Simulation summary

Calculations on Ti3Hf5C4 in P3m1 with DFT-PBE yield a volume per atom of 15.0 Å3/atom.

With MACE-MPA-0 (machine-learned potential), we obtain for VGaP in P-62m a volume per atom of 14.2 Å3/atom.

Calculations on PbTiN2 in P4/nmm with DFT-r2SCAN yield a volume per atom of 14.4 Å3/atom.

With PBE+D4, we obtain for CsTlBr3 in Pm-3m a volume per atom of 39.6 Å3/atom.

Calculations on CaZrIr6Si4 in P6/mmm with MACE-MPA-0 (machine-learned potential) yield a volume per atom of 16.1 Å3/atom.

With PBE+D3(BJ), we obtain for WHfS4 in P-3m1 a volume per atom of 19.3 Å3/atom.

Calculations on Na3OI in Pm-3m (-1.2% (001) biaxial strain) with SevenNet-0 (machine-learned potential) yield a volume per atom of 20.8 Å3/atom.

With MACE-MPA-0 (machine-learned potential), we obtain for Au3NiSn4 in P-3m1 a volume per atom of 22.1 Å3/atom.

Calculations on BiMnS3 in C2/m with optB88-vdW yield a volume per atom of 22.3 Å3/atom.

With PET-OMat-S (machine-learned potential), we obtain for Ag in R-3m a volume per atom of 17.8 Å3/atom. In the lab, Ag (Fm-3m) shows a volume of 16.87 Å³/atom (diffraction).

Calculations on Ge2SiN4 in P2_1/m (-1% uniaxial deformation along [100]) with SevenNet-l3i5 (machine-learned potential) yield a volume per atom of 11.9 Å3/atom.

Calculations on Y2InGaS6 in P-6m2 (6 GPa) with DFT-r2SCAN yield a volume per atom of 22.2 Å3/atom.